Sc2O (P63mc) was studied in PBEsol, where its V/N equals 15.2 Å³ per atom.
trigonal N5Nb2Ti2V (P3m1, No. 156) was studied in r2SCAN, where its V/N equals 9.9 Å³ per atom.
Within HSE06, hexagonal Ag2Rb2SeTe (P-6m2, No. 187) (-2% biaxial strain in the (10-10) plane) is found to have a V/N of 31.9 Å³ per atom.
γ-CuTi-type AgTi was studied in HISS, where its V/N equals 17.2 Å³ per atom. When AgTi (P4/mmm) is measured, the volume is 17.17 Å³/atom (diffraction).
Within r2SCAN+D3(BJ), hexagonal Ga4SSe3 (P6_3mc, No. 186) (+1.2% biaxial strain in the (0001) plane) is found to have a V/N of 24.2 Å³ per atom.
Within PET-MAD-S 1.6 (machine-learned potential), trigonal Al2As3Ga (P3m1, No. 156) (+2% biaxial strain in the (10-10) plane) is found to have a V/N of 23.5 Å³ per atom.
trigonal MgS4Se4Zn7 (P3m1, No. 156) was studied in PBEsol, where its V/N equals 21.2 Å³ per atom.
HfTa2TiN2 (Pm) was studied in optB88-vdW, where its V/N equals 13.5 Å³ per atom.
Within r2SCAN, Au2S (Pn-3m) (-0.8% uniaxial strain along [111]) is found to have a V/N of 24.5 Å³ per atom. As measured, unstrained Au2S (Pn-3m) has a volume of 21.09 Å³/atom (diffraction).
tetragonal C2HgN2 (I-42d, No. 122) was studied in optPBE-vdW, where its V/N equals 21.2 Å³ per atom. Experiment gives it a volume of 20.90 Å³/atom (diffraction).
cubic AgSr2Zn (Fm-3m, No. 225) was studied in revTPSS, where its V/N equals 28.7 Å³ per atom.
zinc blende beryllium sulfide was studied in PBEsol, where its V/N equals 14.2 Å³ per atom.
ZrSn3O8 (Pmmm) was studied in PBEsol, where its V/N equals 12.4 Å³ per atom.
Within r2SCAN-L, hexagonal ScTa3Zr2 (P-62m, No. 189) is found to have a V/N of 20.5 Å³ per atom.
Within optPBE-vdW, orthorhombic Al5Ir (Pmmm, No. 47) is found to have a V/N of 15.4 Å³ per atom.
Within HSE12s, wolframite-type nickel molybdate (-1% biaxial strain in the (010) plane) (remark: not the ground state) is found to have a V/N of 10.4 Å³ per atom.
Within r2SCAN, KScSSe (P3m1) is found to have a V/N of 26.8 Å³ per atom.
Within optB88-vdW, B11 CuTi (+3% biaxial strain in the (110) plane) is found to have a V/N of 14.8 Å³ per atom. Experimentally, unstrained CuTi (P4/nmm) has a volume of 14.22 Å³/atom (diffraction).
rhombohedral AlInN2 (R-3m, No. 166) (at 10 GPa) was studied in r2SCAN, where its V/N equals 10.0 Å³ per atom.
ZrMnZn4 (F-43m) was studied in PBEsol, where its V/N equals 14.2 Å³ per atom.
Within rSCAN, cubic HfInMgPd (F-43m, No. 216) is found to have a V/N of 19.0 Å³ per atom.
Within PET-OMAD-S (machine-learned potential), monoclinic C2NbTa3 (Pm, No. 6) is found to have a V/N of 13.6 Å³ per atom.
Within rVV10, Pt2S2ClF3 (P1) is found to have a V/N of 18.7 Å³ per atom.
Within TM, triclinic AlCdGaSSe3 (P1, No. 1) (+2% biaxial strain in the (001) plane) (remark: doubtful: the cell isn't fully relaxed) is found to have a V/N of 24.8 Å³ per atom.
monoclinic Ge3PbSi3Sn (Pm, No. 6) was studied in SCAN, where its V/N equals 25.1 Å³ per atom.
Within MACE-MPA-0 (machine-learned potential), monoclinic Al3In5Sb8 (Cm, No. 8) is found to have a V/N of 33.6 Å³ per atom.
chalcopyrite beryllium silicon nitride (-1% biaxial strain in the (110) plane) was studied in r2SCAN, where its V/N equals 8.2 Å³ per atom. Experiment gives unstrained BeSiN2 (Pna21) a volume of 8.36 Å³/atom (diffraction).
Within PBEsol, monoclinic CdMg2Te4Zn (Pm, No. 6) (-1.2% biaxial strain in the (001) plane) is found to have a V/N of 31.8 Å³ per atom.
rhombohedral AuF6Ru (R-3, No. 148) was studied in PBE0 (remark: not the ground state), where its V/N equals 16.8 Å³ per atom.
α-vanadium(V) oxide (+3% biaxial strain in the (100) plane) was studied in LDA (remark: doubtful: it relaxed to a cell whose proportions differ from the given one's by over 8%), where its V/N equals 12.1 Å³ per atom. When unstrained V2O5 (Pmmn) is measured, the volume is 12.65 Å³/atom (diffraction).
Within HSE12s, hcp gold (+0.5% uniaxial strain along [11-20]) is found to have a V/N of 17.7 Å³ per atom. Experimentally, unstrained Au (P63/mmc) has a volume of 17.77 Å³/atom (diffraction).
tetragonal Ba3CdN2O (P4/mmm, No. 123) was studied in SevenNet-0 (machine-learned potential), where its V/N equals 24.2 Å³ per atom.